At the PBEsol, quasi-harmonic to first order level, Th3P4-type La$_{3}$S$_{4}$ shows an orientationally averaged linear TEC α at T = 300 K (GGA-PBEsol) of 14.1 ×10⁻⁶ K⁻¹, a linear thermal expansivity α averaged from 300 K to 1000 K using the PBEsol functional of 14.8 ×10⁻⁶ K⁻¹, a thermodynamic Gruneisen parameter γ$_{th}$ from PBEsol at T = 300 K of 2.01 and an α$_{V}$ B$_{T}$ (300 K, PBEsol) of 3.48 MPa/K. When La3S4 (I-43d) is measured, the linear thermal expansion coefficient is 11.4 10⁻⁶/K and the Grüneisen parameter is 1.32 (295 K, experimental thermodynamic value from Fütterer et al. 1988).
According to PBEsol, quasi-harmonic to first order, SmCd2 [P6/mmm] has an orientationally averaged linear TEC α at T = 300 K (GGA-PBEsol) of 19.7 ×10⁻⁶ K⁻¹, a thermodynamic Gruneisen parameter γ$_{th}$ from PBEsol at T = 300 K of 1.75 and an α$_{V}$ B$_{T}$ (300 K, PBEsol) of 3.04 MPa/K.
According to PBEsol, quasi-harmonic to first order, intermetallic Ni$_{3}$RuAl$_{4}$ [Im$\bar{3}$m, no. 229] has an orientationally averaged linear TEC α at T = 300 K (GGA-PBEsol) of 10.8 ×10⁻⁶ K⁻¹, a linear thermal expansivity α averaged from 300 K to 1000 K using the PBEsol functional of 11.8 ×10⁻⁶ K⁻¹, a thermodynamic Gruneisen parameter γ$_{th}$ from PBEsol at T = 300 K of 1.90 and an α$_{V}$ B$_{T}$ (300 K, PBEsol) of 5.81 MPa/K.
At the PBEsol, quasi-harmonic to first order level, intermetallic Zr$_{8}$MoTc [P4/m, no. 83] shows an orientationally averaged linear TEC α at T = 300 K (GGA-PBEsol) of 7.0 ×10⁻⁶ K⁻¹, a linear thermal expansivity α averaged from 300 K to 1000 K using the PBEsol functional of 7.4 ×10⁻⁶ K⁻¹ and a thermodynamic Gruneisen parameter γ$_{th}$ from PBEsol at T = 300 K of 1.13.
At the PBEsol, quasi-harmonic to first order level, TiMoP (titanium molybdenum phosphide) [P$\bar{6}$2m, no. 189] shows an orientationally averaged linear TEC α at T = 300 K (GGA-PBEsol) of 7.0 ×10⁻⁶ K⁻¹, a linear thermal expansivity α averaged from 300 K to 1000 K using the PBEsol functional of 7.8 ×10⁻⁶ K⁻¹ and a thermodynamic Gruneisen parameter γ$_{th}$ from PBEsol at T = 300 K of 1.78.
At the PBEsol, quasi-harmonic to first order level, LaVTcB$_{6}$ (lanthanum vanadium technetium boride) [Imm2, no. 44] shows an orientationally averaged linear TEC α at T = 300 K (GGA-PBEsol) of 6.0 ×10⁻⁶ K⁻¹, a linear thermal expansivity α averaged from 300 K to 1000 K using the PBEsol functional of 7.8 ×10⁻⁶ K⁻¹ and a thermodynamic Gruneisen parameter γ$_{th}$ from PBEsol at T = 300 K of 1.47.
At the PBEsol, quasi-harmonic to first order level, VFeP (vanadium iron phosphide) [Pnma, no. 62] shows an orientationally averaged linear TEC α at T = 300 K (GGA-PBEsol) of 7.2 ×10⁻⁶ K⁻¹, a linear thermal expansivity α averaged from 300 K to 1000 K using the PBEsol functional of 8.3 ×10⁻⁶ K⁻¹, a thermodynamic Gruneisen parameter γ$_{th}$ from PBEsol at T = 300 K of 1.78 and an α$_{V}$ B$_{T}$ (300 K, PBEsol) of 5.66 MPa/K.
According to PBEsol, quasi-harmonic to first order, Hf5Si3N [P63/mcm] has an orientationally averaged linear TEC α at T = 300 K (GGA-PBEsol) of 7.5 ×10⁻⁶ K⁻¹, a linear thermal expansivity α averaged from 300 K to 1000 K using the PBEsol functional of 8.2 ×10⁻⁶ K⁻¹, a thermodynamic Gruneisen parameter γ$_{th}$ from PBEsol at T = 300 K of 1.64 and an α$_{V}$ B$_{T}$ (300 K, PBEsol) of 3.82 MPa/K.